First-principles data

Na3GdI3Br3 (R3) was studied in HSE, where its theoretical band gap equals 4.22 eV.

Within GGA-PBEsol, Ti3SiC2 (P63/mmc) is found to have a volume of 11.7 Å³ per atom. Experimentally, it has a volume of 12.06 Å³/atom (diffraction).

HgCd₂SeS₂ (Cmc2₁, orthorhombic) was studied in r²SCAN+rVV10, where its density equals 5.98 g/cm³, its energy above competing phases equals 29 meV/atom and its cohesive energy equals 2.62 eV/atom.

Within HSE, Cu₂BeGeTe₄ (I4̄2m, tetragonal) is found to have a theoretical band gap of 0.13 eV.